Task: estimate the DFT-r2SCAN result for a (1 1 1)-oriented surface of Ga₂Ru (space group Fddd).
Answer: surface energy σ 1.71 J/m²

Q: What does DFT-r2SCAN give for Au₂Pd₃Ba (space group P6/mmm)?
A: The V/N is 20.7 Å^3/atom.

Q: What does Boltzmann equation in r²SCAN, with Na's mass set to 6.9 give for Zn₂Na₃SbO₆ (space group C2/m) (temperature: 300, mass of: Na, mass: 6.9)?
A: The off-diagonal share of the phonon thermal conductivity at 300 K from r2SCAN Boltzmann transport with one atomic species assigned a different mass is 9.86 %, the 4-phonon to total scattering rate ratio τ_4ph⁻¹/τ_tot⁻¹ for heat-carrying modes with one element's mass rescaled (phonon BTE, r2SCAN, 300 K) is 6.7 %, the κ-weighted median phonon MFP at 300 K with mass substitution on one element (Boltzmann transport, r2SCAN meta-GGA) is 23.3 nm, the a-axis lattice thermal conductivity κ_lat at 300 K with mass substitution on one element (r2SCAN, phonon BTE) is 6.23 W/m·K, the phonon thermal conductivity along the b axis at T = 300 K from r²SCAN Boltzmann transport calculations with the mass of one atomic species modified is 5.94 W/m·K and the c-axis lattice thermal conductivity at 300 K from the Boltzmann transport equation in r2SCAN with the atomic mass of one element altered is 4.56 W/m·K.

Task: estimate the DFT-r2SCAN result for CoU (space group I2₁3).
Answer: V/N 15.3 Å^3/atom
As measured, CoU (I213) has a volume of 16.05 Å³/atom (diffraction).

Q: What does r²SCAN+U give for Cu₇LaO₁₂ (space group Im3̄) (temperature: 300)?
A: The Γ_4ph/Γ_total of heat-carrying phonons at 300 K (r2SCAN+U, BTE) is 4.0 %.

Task: estimate the DFT-r2SCAN result for BaSm2PtO5 (space group P4/mbm).
Answer: V/N 14.7 Å^3/atom
When it is measured, the volume is 14.64 Å³/atom (diffraction).

Task: estimate the r²SCAN+U result for KBaGdMo3O12 (space group Cc).
Answer: ρ 4.95 g/cm3 and decomposition energy (negative if stable) 0 meV atom⁻¹

Q: What does DFT-r2SCAN give for YLa₃Se₆ (space group R3̄)?
A: The r2SCAN-calculated ε_inf is 5.97.